Computed values

monoclinic Hf2Zr3N5 (C2/m) by PET-OMat-S (machine-learned potential) => volume per atom 12.0 A^3/atom
orthorhombic YRe2SiC (Cmcm), under uniaxial strain of +1% in the [001] direction by PBEsol => volume per atom 15.3 A^3/atom
zinc-blende InSb (F-43m), +1.5% biaxial strain in the (001) plane by r2SCAN => volume per atom 35.7 A^3/atom [measured: unstrained InSb (F-43m): volume 34.12 Å³/atom (diffraction)]
trigonal Ge3Si5C4 (P3m1), at a pressure of 4.5 GPa by LDA (remark: doubtful: the k-mesh, or the interpolation on it, may be too coarse) => volume per atom 13.3 A^3/atom
orthorhombic CdZnTe2 (Pmm2) by bond-order (force field) => volume per atom 30.6 A^3/atom
hexagonal InPbSi (P63/mmc), at a pressure of 1.5 GPa by MACE-MPA-0 (machine-learned potential) => volume per atom 24.7 A^3/atom
monoclinic MgTiS3 (Cm) by r2SCAN => volume per atom 20.0 A^3/atom
trigonal Se (P3221), +0.8% uniaxial strain along [11-20] by PBE+D3(BJ) => volume per atom 24.3 A^3/atom [measured: unstrained Se (P3121): volume 26.10 Å³/atom (diffraction)]
cubic Pb2TiSiO6 (Fm-3m) by MACE-MPA-0 (machine-learned potential) => volume per atom 11.6 A^3/atom
PbCd2SSe2 (P-3m1) by revPBE => volume per atom 25.3 A^3/atom
monoclinic Sc2GaAlO6 (Cm), +3.6% (100) biaxial strain by PET-OMat-S (machine-learned potential) => volume per atom 11.8 A^3/atom
stannite Cu2ZnGeSe4 (I-42m), at 6 GPa by PET-MAD-S 1.6 (machine-learned potential) => volume per atom 20.2 A^3/atom [measured: Cu2ZnGeSe4 (I-42m) at ambient pressure: volume 21.73 Å³/atom (diffraction)]
orthorhombic InAl2As2Sb (Imm2), under uniaxial strain of -0.8% in the [010] direction by PET-OMAD-S (machine-learned potential) => volume per atom 26.3 A^3/atom
tetragonal BaFCl (P4/nmm) by PBEsol => volume per atom 22.5 A^3/atom [measured: volume 23.25 Å³/atom (diffraction)]
trigonal chromium(III) telluride (P-31c) by PBEsol => volume per atom 23.7 A^3/atom [measured: volume 24.27 Å³/atom (diffraction)]
tetragonal NaLaSn2S6 (P4/mmm) by PBEsol => volume per atom 24.3 A^3/atom